Computed values

Cr₂GaC MAX phase, carbon-site oxygen, substitution level 1/8 | PBEsol | substitutional energy -0.9 eV
Bi4SO3Te2 in C222 | SevenNet-l3i5 (machine-learned potential) (remark: doubtful: the cell and its end members may not have kept one structure) | energy of mixing ΔE_mix (reference states: Bi₂O₂Te and Bi₂S₂Te, both in space group I4/mmm) 66.62 meV/atom
CoSbTe in P2₁/c | PBEsol | formation energy -0.3 eV/atom
Ba₃Mo₂O₉ in R3̄c | HSE06 | calculated E_gap 4.3 eV
SrPtIn(001) in P2₁3, 14.0 Å thick film | r2SCAN | surface energy σ 0.8 J m⁻²
NaFeO₂ in Pc | PBEsol | max. atomic spin moment ms 3.277 μB; vs observed: NaFeO2 (β, Pna21): ordered moment = 4.2 μB (for Fe, 290 K)
HfZr₂N in Cmc2₁ | r²SCAN+SOC | DOS near EF (about ±0.2 eV) 0.586 states/eV per atom
TiSiO₄ in F4̄3m | DD-r²SCANH | calculated largest energy gap near the Fermi level 8.697 eV | calculated HOMO-LUMO energy gap ΔEHL 8.697 eV
Mn₃PtN in P4̄m2, neutral manganese vacancy (site 1 of 2), 40-atom supercell, elemental reference states | HSE06 (remark: doubtful: it includes the strain energy of another functional's geometry) | formation energy 1.5 eV
Ag6InSb in P4/mmm, neutral In interstitial, 32-atom cell | PBEsol | DOS near EF (about ±0.4 eV) 0.275 states/eV per atom
TaMoAs2 in P-3m1 | PBEsol | DOS near EF (about ±0.2 eV) 0.416 states/eV per atom | average Fermi velocity 4.647 10⁵ m/s | Hill shear modulus 121.5 GPa | Hill Young's modulus EH 301.3 GPa | elastic stiffness c11 276.9 GPa | elastic stiffness c12 105.5 GPa
OsBiSe in P2₁/c | HISS | calculated E_gap 1.7 eV
Ta₂Sn₃Se₁₀ in P1̄ | HISS | DOS near EF (about ±0.4 eV) 0.161 states/eV per atom
Li₂CdSiTe₂Se₂ in C2 | rMS-RPBEl | conduction-band effective mass 0.20 m₀
Zr₂Ti₃C₅(001) in Immm, 7.9 Å thick film | HSE06 | calculated E_gap 0.0 eV
TaWNb2Si4P4 in I4mm | rVV10 (remark: doubtful: it includes the strain energy of another functional's geometry) | energy of mixing ΔE_mix (reference states: TaNbSi₂P₂ and WNbSi₂P₂, both in space group P4mm) -5.367 meV/atom
Cd₂Hg₃Zn₃S₈ in P4̄, cadmium-site bismuth (site 1 of 2), substitution level 1/4 | PBEsol+D3 | calculated largest energy gap near the Fermi level 0.880 eV | calculated HOMO-LUMO energy gap ΔEHL 0.000 eV
Fe₂CoPtB₂(110) in Fmm2, 3.7 Å thick film | HISS (remark: doubtful: it includes the strain energy of another functional's geometry) | surface energy σ 1.7 J m⁻²
Sr₃NiAl₃Ge₂ in P31m, neutral germanium vacancy, 27-atom supercell, elemental reference states | HSE06 (remark: doubtful: it includes the strain energy of another functional's geometry) | formation energy 0.7 eV
U₂O₂Te(101) in I4/mmm, 3.7 Å thick film | vdW-DF2 (remark: doubtful: it includes the strain energy of another functional's geometry) | surface energy σ 0.8 J m⁻²
Pd₂Ag₇(101̄0) in P3̄1m, 12.8 Å thick film | LDA | calculated E_gap 0.0 eV
Sc₃NiGa₃Si₂ in P31m, neutral antisite gallium on the silicon sublattice, 27 atoms per supercell | LDA | DOS near EF (about ±0.4 eV) 0.440 states/eV per atom
In4AlGaP2Bi4 in C222 | PBEsol | formation energy 0.0 eV/atom
Ca₂Rh₃As in R3̄m, neutral calcium vacancy, 24-atom supercell, elemental reference states | SevenNet-0 (machine-learned potential) | formation energy 2.4 eV
TaNb₇(100) in I4/mmm, 4.6 Å thick film | HSE06 (remark: doubtful) | DOS near EF (about ±0.2 eV) 1.087 states/eV per atom
zinc-blende BP, boron-site chromium, substitution level 1/27 | PBEsol | net spin magnetization integrated over the cell 1 μB | max. atomic spin moment ms 0.930 μB
Zr₃SSe₄Te in P3m1, neutral antisite selenium on the tellurium sublattice, 36-atom supercell, elemental reference states | MS0 (remark: doubtful: it includes the strain energy of another functional's geometry) | formation energy -0.8 eV
Mo₂SSe₂Te in C2/m, 2D sheet, N = 2 layers | r²SCAN+D3(BJ) | cleavage energy 0.5 J m⁻²
Ca₂SnO₄ in Pbam | HSE12s | calculated largest energy gap near the Fermi level 4.907 eV | calculated HOMO-LUMO energy gap ΔEHL 4.907 eV; vs observed: band gap = 5.05 eV
Ir13AuRh2 in Cm, close pair | r2SCAN | shortest Au–Au distance 2.746 Å
Ni₂Mo₃O₈ in P6₃mc, neutral oxygen vacancy (next to 3 Mo), 26 atoms per supercell | PBEsol0 | calculated largest energy gap near the Fermi level 2.722 eV | calculated HOMO-LUMO energy gap ΔEHL 2.722 eV | net spin magnetization integrated over the cell 8 μB | max. atomic spin moment ms 1.741 μB; vs observed: undoped Ni2Mo3O8 (polar hexagonal A2Mo3O8 (kamiokite type), P63mc): band gap = 1.7 eV (single crystal, optical transmittance)
NiCu₃(112̄0) in R3̄m, 3.7 Å thick film | r2SCAN | max. atomic spin moment ms 0.734 μB